DFT results

1. Cs3Co3FeO8 (P-4): r2SCAN+U ρ 4.42 g cm⁻³
2. AgSO₄ (silver(II) sulphate) (C2/c): DFT (r2SCAN) ρ 4.18 g cm⁻³, energy relative to competing phases 44 meV atom⁻¹, cohesive energy 3.83 eV atom⁻¹
3. KMn₄AsSe₃ (Cmcm): r2SCAN+rVV10 average volume per atom 23.5 Å³/atom
4. ordered Cs₀.₇₅Li₀.₂₅Pb (R3m): DFT (r2SCAN) net magnetization 0.00 μ_B/atom
5. KCr₃S₅ (potassium chromium sulfide) (C2/m): DFT-PBE net magnetization 0.00 μ_B/atom
6. ScNiBe2 (C2/m): DFT-PBE bulk modulus K 117 GPa
7. TlAuS₂ (thallium gold sulfide) (P4/mbm): r2SCAN+rVV10 bulk modulus B 37 GPa, shear modulus 14 GPa, Young's modulus E 38 GPa
8. Lu₇Pd₂Te₂ (lutetium palladium telluride) (Imm2): DFT-PBE net magnetization 0.00 μ_B/atom
9. Pd₃PbBiS₂ (palladium lead bismuth sulfide) (R-3m), compare: mixture: LDA against the same mixture energy above the competing phase assemblage in the local-density approximation 11 meV atom⁻¹
10. Lu3BC3 (Cmcm): DFT (r2SCAN) formation enthalpy -0.64 eV atom⁻¹
11. InAl₂P₃ (indium aluminum phosphide) (Cmc2₁): r2SCANh average volume per atom 22.0 Å³/atom
12. NaOH (P21/c): r2SCAN+rVV10 average volume per atom 9.6 Å³/atom; vs expt.: NaOH (P21/m): volume 10.98 Å³/atom (diffraction)
13. Na₃Sr₃VAs₄ (sodium strontium vanadium arsenide) (P6₃mc): DFT (r2SCAN) net magnetization 0.18 μ_B/atom
14. Na3Sc3Te2Se4 (R3m): DFT (r2SCAN) computed min. direct gap 1.36 eV
15. In4SnTeBr4 (Immm): HSEsol formation enthalpy -0.59 eV atom⁻¹
16. intermetallic LiMnPdSn (F-43m): DFT (r2SCAN) average volume per atom 16.0 Å³/atom
17. CsSnICl₂ (Cm): r2SCAN with spin-orbit coupling VB-edge spin splitting Δv from r2SCAN 29 meV, r2SCAN-calculated Rashba SOC parameter α of the VB edge 0.95 eV Å, fraction of the valence-band-edge spin texture along a single axis (r2SCAN) 91 %, conduction-band-edge spin splitting calculated with r²SCAN 74 meV, αR (CBM, r2SCAN) 1.34 eV Å
18. PI₅Cl₃ (P-1): r2SCAN+D4 net magnetization 0.00 μ_B/atom
19. Tl₂CdTe₄ (thallium cadmium telluride) (I-4): hybrid DFT (HSE06) computed band gap 0.71 eV
20. BaPdAgPb2 (Cmce), no spin: DFT (r2SCAN) formation enthalpy -0.47 eV atom⁻¹
21. Rb₃Sc₂CrO₆ (rubidium scandium chromium oxide) (C2/m): DFT-PBEsol formation enthalpy -2.38 eV atom⁻¹
22. BaDyFe₄O₇ (barium dysprosium iron oxide) (C2): r2SCAN+U (remark: 4f levels left out) computed band gap 1.27 eV
23. LiYGe (P-62m): DFT (r2SCAN) formation enthalpy -0.82 eV atom⁻¹
24. YNiO₃ (yttrium nickelate) (Pnma): r2SCAN+rVV10 net magnetization 0.20 μ_B/atom